Calculated properties

Task: estimate the DFT (PBEsol) result for orthorhombic Au1 Cs1 O1 in Cmcm, No. 63.
Answer: volume 29.7 Å³/atom
When Au1 Cs1 O1 (I4/mmm) is measured, the volume is 26.54 Å³/atom (diffraction).